First-principles data

| Compound | Space group | System | Theory | Remark | Result | measured |
|---|---|---|---|---|---|---|
| monoclinic Fe₁₀Pt₁₇Al₃ | P2/m | - | DFT-r2SCAN | - | energy of formation -0.45 eV/atom | - |
| tetragonal CaIrGe | P4/nmm | - | DFT-r2SCAN | - | bulk modulus 81 GPa | - |
| VWNiPt3 | Pmm2 | - | DFT-r2SCAN | - | density 17.17 g/cm³; energy above competing phases 2 meV/atom; cohesive energy 6.14 eV/atom; states at Fermi level 0.47 per eV per atom | - |
| triclinic Li₅Ba₆Cu₅MgGe₄Si₂S₂₄ | P1 | substitutional phosphorus on the sulfur site (P_S) | DFT-r2SCAN | - | room-temperature width of the acceptor's emission band 0.26 eV | - |
| CoAs | Pnma | - | DFT-r2SCAN | - | bulk modulus 162 GPa | bulk modulus = 123 GPa (MnP-type orthorhombic, high-pressure diffraction) |
| tetragonal TiPd₂(103) slab | I4/mmm | - | DFT-r2SCAN | - | work function 4.38 eV | - |
| trigonal Ag₄TiSnS₆ | P3 | - | r2SCAN+rVV10 | - | energy of formation -0.54 eV/atom | - |
| triclinic K₂FeGeSi₂O₉ | P1̄ | - | r2SCAN+U | - | energy of formation -2.33 eV/atom | - |
| orthorhombic Na₂O₂(111) slab | Cmce | - | DFT-r2SCAN | - | surface energy 0.44 J/m2 | - |
| tetragonal Fe₂Ga | I4/mmm | - | DFT-r2SCAN | - | largest atomic moment 2.67 μB; magnetisation 1.57 T; size of the spin polarisation at Fermi level 2 %; lead of parallel spins over the best other order 75 meV per magnetic atom | - |
| alpha-MnAs | P6₃/mmc | - | r2SCAN+rVV10 | - | volume 17.1 Å³/atom | MnAs (Pnma): volume = 16.73 Å³/atom (diffraction) |
| Cd(OH)Br | P-3m1 | - | DFT-r2SCAN | - | calculated band gap 1.73 eV | - |
| rhombohedral UTe₁₅O₄₈(022̄1) slab | R3̄ | - | DFT-r2SCAN | may be polar | surface energy 1.34 J/m2 | - |
| orthorhombic Li₅InO₄ | Pmmn | - | DFT-HSE06 | - | calculated band gap 4.35 eV | - |
| orthorhombic BiCdZnO₂(PO₄) | Pnma | - | DFT-r2SCAN | - | volume 13.2 Å³/atom | - |
| Cu3TaTe4 | Fmm2 | - | r2SCAN+rVV10 | - | bulk modulus 41 GPa | - |
| CrB-type YSi | Cmcm | - | r2SCAN+rVV10 | - | density 4.50 g/cm³; energy above competing phases -79 meV/atom; cohesive energy 5.50 eV/atom; states at Fermi level 0.47 per eV per atom | density = 4.53 g/cm³ (X-ray) |
| Sm6WO12 | R-3 | - | DFT-HSE06 | - | energy of formation -3.35 eV/atom | Sm6WO12 (phase not stated): formation enthalpy = -6508.6 kJ/mol |
| tetragonal Cs₁₀Si₄Te₃ | P4̄2m | - | r2SCAN+rVV10 | - | volume 46.8 Å³/atom | - |
| trigonal Zr₆Ta₅C₁₀O₂ | P3̄m1 | - | DFT-r2SCAN | - | energy of formation -1.22 eV/atom | - |
| triclinic Ag₃AuIn₂(SO₄)₆ | P1̄ | - | r2SCANh | - | energy of formation -1.27 eV/atom | - |
| orthorhombic Pt₂PdSi | Cmcm | - | DFT-r2SCAN | - | net moment 0.00 μB/atom | - |
| orthorhombic Nb₆I₁₃F(010) slab | Cmc2₁ | - | r2SCAN+rVV10 | - | ionization energy 5.31 eV | - |
| monoclinic WMoC | P2₁/c | - | DFT-r2SCAN | - | net moment 0.00 μB/atom | - |
| orthorhombic BeBCN₃ | C222₁ | - | DFT-r2SCAN | - | bulk modulus 352 GPa | - |
| omega-Ti | - | - | DFT-r2SCAN | - | density 4.64 g/cm³; energy above competing phases -1 meV/atom; cohesive energy 4.69 eV/atom; states at Fermi level 0.72 per eV per atom | Ti (hcp, P63/mmc): cohesive energy = 468.92 kJ/mol, or 4.86 eV per atom; Ti (phase not stated): density = 4510 kg/m³ (100 K) |
| monoclinic Na₂MgGeO₄(010) slab | Pc | - | DFT-r2SCAN | on (010), nearest to Mg and O | barrier to splitting adsorbed H2 in r2SCAN 0.42 eV; barrier to splitting gaseous H2 in r2SCAN 0.28 eV; energy of H2's fragments side by side in r2SCAN 0.18 eV; transition-state energy for splitting H2 in r2SCAN 0.28 eV | - |
| chalcopyrite CuBS₂(110) slab | - | against: water | r2SCAN+rVV10 | - | semilocal ionisation energy 5.33 eV; semilocal electron affinity 3.43 eV | - |
| (AsH3)(H2S)7(As4S4)4 | P1 | neutral As vacancy, As-rich | r2SCAN+rVV10 | - | defect formation energy 0.83 eV | - |
| Hg2P2Se6 | C2/m | - | r2SCAN+rVV10 | - | energy of formation -0.17 eV/atom | - |
| triclinic HgC₁₂F₂₃ | P1̄ | - | DD-RSH-CAM with spin-orbit coupling | - | calculated band gap 8.33 eV | - |
| KGdI4 | P2/m | - | DFT-HSE06 | - | calculated band gap 3.56 eV | - |